First-principles data

NbRuFeIn [F-43m] / vdW-DF3-opt2 / elastic stiffness constant C44: 96.13 GPa / Poisson's ratio (Hill): 0.312 / longitudinal wave velocity of the polycrystalline aggregate: 5.777 km s⁻¹ / transverse wave speed cT in a polycrystalline solid: 3.017 km s⁻¹ / Debye temperature from elastic constants: 407.1 K
Ti4MnAu3 [P4/mmm], cell parameters taken from Ti4MnCu3 / DFT (r2SCAN) / net magnetization: 0.30 Bohr magnetons per atom
Zr2CdAl [P4/mmm] / DFT (PBEsol) / bulk modulus B: 102 GPa
URhAl [P-62m], +1.5% uniaxial strain along [0001] / DFT (r2SCAN) / net magnetization: 0.74 Bohr magnetons per atom [measured: unstrained URhAl (P-62m): saturation moment per atom = 0.35 μB (single crystal, 2 K, SQUID magnetometry)]
CaV2O6 [C2/m] / DFT (r2SCAN) / hole conductivity effective mass (directional harmonic mean): 3.244 mₑ
β-O [R-3m] / HSE06+D3 / net magnetization: 1.00 Bohr magnetons per atom
CuPt-ordered In2AsSb [R3m], at 2 GPa / DFT (r2SCAN) / ΔV/V: -3.661 %
ScFeO3 [R-3c] / hybrid DFT (HSE06) / net magnetization: 0.20 Bohr magnetons per atom
LiScTaCoCu2Al3 [Pm], -0.8% biaxial strain in the (001) plane / DFT (r2SCAN) / a: 6.187 Å / unit-cell parameter b: 3.808 Å / c: 6.372 Å / crystal density: 6.185 g/cm3 / nearest-neighbor distance averaged over all atoms: 2.468 Å / smallest first-neighbour distance of lithium: 2.595 Å
V3RhPt4 [Amm2], at 12 GPa / vdW-DF-cx / N(E) within ~0.2 eV of EF: 0.978 states/eV per atom
TiCu2 [Cmmm] / DFT (r2SCAN) (remark: doubtful: it includes the strain energy of another functional's geometry) / heat of formation: 0.03 eV per atom
SrRhO3 [Imma] / MACE-MPA-0 (machine-learned potential) / heat of formation: -1.74 eV per atom
Sc2Cu2In [P4/mbm] / TM (remark: doubtful: the cell isn't fully relaxed) / volume: 17.6 Å³/atom
Hf2PtNiGe2 [R3m] / hybrid DFT (HSE06) / conduction-band effective mass: 0.68 mₑ
Na2CdSnSSe3 [Cm] / hybrid DFT (HSE06) / calculated Eg^dir: 2.035 eV
Ti2Co3Al [P4/mmm], (001) plane strained biaxially by -2.25% / TM (remark: doubtful) / net magnetization: 0.34 Bohr magnetons per atom